Computed values

Task: estimate the GLLB-SC result for ordered PbZr0.5Ti0.5O3 (I4mm, tetragonal).
Answer: calculated band gap 4.07 eV

Q: What does DFT (r2SCAN) give for Zn2SSe (P3m1) (-1.2% biaxial strain in the (0001) plane)?
A: The effective mass of electrons is 0.17 m_0.

Q: What does PBE+U give for SrMnV3O10 (strontium manganese vanadium oxide) (P-1, triclinic)?
A: The formation enthalpy is -2.39 eV atom⁻¹.

Q: What does DFT (PBEsol) give for Sn (Fd-3m) (at 8 GPa)?
A: The B_0 is 79 GPa.
When Sn (α (diamond cubic), Fd-3m) at ambient pressure is measured, the bulk modulus is 42.6 GPa.

Q: What does HSE06@PBE give for Si2N2O (Cmc21) (+2% uniaxial strain along [001], other dimensions held)?
A: The calculated band gap is 6.32 eV.

Task: estimate the PET-OMat-S+D3(BJ) (machine-learned potential) result for ordered AlTe0.25Se0.375S0.375 (P3m1, trigonal).
Answer: c44 9.64 GPa

Task: estimate the DFT (PBEsol) result for ordered SrHf0.5Ti0.5O3 (Amm2, orthorhombic) (ε_[010] = -4.5%, uniaxial).
Answer: maximum distance from Sr to its first-shell neighbors 3.148 Å and mean transverse strain ε_trans 1.261 %

Task: estimate the PBE+D3(BJ) result for MgI2 (magnesium iodide) (R-3m, rhombohedral) (+3% equibiaxial strain in (0001)).
Answer: energy relative to the unstrained structure 10.06 meV atom⁻¹ and average in-plane normal stress (+ tensile, − compressive) 1.560 GPa

Task: estimate the PBE+D3(BJ) result for LuLaTe6 (Amm2) (-1.2% uniaxial strain along [100]).
Answer: lattice parameter a 4.255 Å, unit cell dimension b 4.360 Å, lattice constant c 25.52 Å, crystal density 7.571 g cm⁻³, mean nearest-neighbor separation 3.101 Å and distance from lutetium to the closest atom in its first coordination shell 3.121 Å

Task: estimate the DFT (PBEsol) result for SrCaZr2O6 (I-42m) (-1% uniaxial strain along [001]).
Answer: cell volume per atom 13.3 Å³/atom

Task: estimate the DFT (PBEsol) result for LaPt2B (lanthanum platinum boride) (P6_222, hexagonal).
Answer: D(E) averaged from about 0.4 eV below to about 0.4 eV above E_F 0.328 states/eV per atom

Task: estimate the DFT (PBEsol) result for Al2ScInN4 (P2/m) (+1.6% uniaxial strain along [001]) (remark: doubtful).
Answer: effective mass of electrons 0.54 m_0

Task: estimate the DFT (r2SCAN) result for Li2AuSn (F-43m).
Answer: lowest zone-centre optic mode frequency (negative when imaginary) 111.9 cm-1

Q: What does PET-OMat-S (machine-learned potential) give for L10 NiCu?
A: The lowest zone-centre optic mode frequency (negative when imaginary) is 198.4 cm-1.

Q: What does GW (G0W0@PBEsol) give for zinc-blende ZnSe (F-43m) (+1.2% biaxial strain in the (001) plane)?
A: The calculated band gap is 2.20 eV.
As measured, unstrained ZnSe (zincblende, F-43m) has a band gap of 2.67 eV.

Q: What does PET-OMAD-S (machine-learned potential) give for elpasolite Cs2AgInCl6?
A: The cell volume per atom is 28.0 Å³/atom.
As measured, it has a volume of 28.68 Å³/atom (213 K, diffraction).

Task: estimate the optB86b-vdW result for HfZrSe4 (P-4m2).
Answer: cell volume per atom 23.7 Å³/atom

Task: estimate the PET-OMat-S (machine-learned potential) result for Co2AlO4 (cobalt aluminum oxide) (Fd-3m, cubic).
Answer: cell volume per atom 10.0 Å³/atom

Task: estimate the vdW-DF-C09 result for a two-dimensional structure of GeSSe (at the lattice parameters of HfSSe) (remark: doubtful).
Answer: CBM depth below vacuum 5.87 eV

Task: estimate the r2SCAN+D3(BJ) result for CdPSe3 (R-3, rhombohedral) (+1% equibiaxial strain in (0001)).
Answer: lattice parameter a 6.583 Å, lattice constant c 20.00 Å, crystal density 5.048 g cm⁻³, mean nearest-neighbor separation 2.321 Å, distance from cadmium to the closest atom in its first coordination shell 2.831 Å and maximum distance from Cd to its first-shell neighbors 2.874 Å
Experiment gives unstrained CdPSe3 (rhombohedral, R-3) a = 6.49 Å and a density of 5.2 g/cm³ (calculated from X-ray cell).

Q: What does PET-OMat-S (machine-learned potential) give for the Fe-Pb compound Fe2Pb (P6_3/mmc, hexagonal) (remark: without LO-TO splitting)?
A: The top zone-centre optical mode is 205 cm-1.

Q: What does DFT (PBEsol) give for the Co-Cu-Sn compound Co3Cu3Sn2 (Pmm2, orthorhombic)?
A: The net magnetic moment μ is 0.23 Bohr magnetons per atom.

Q: What does DFT (PBEsol) give for CdHfMoO6 (P312)?
A: The effective mass of electrons is 1.26 m_0.

Q: What does DFT (PBEsol) give for half-Heusler TiFeTe?
A: The directional harmonic mean hole mass ⟨1/m_h*⟩⁻¹ is 1.136 m_0, the G_H is 82.21 GPa, the isotropic Young's modulus in the Voigt–Reuss–Hill (VRH) scheme is 211.1 GPa, the c11 is 301.3 GPa and the c12 is 93.57 GPa.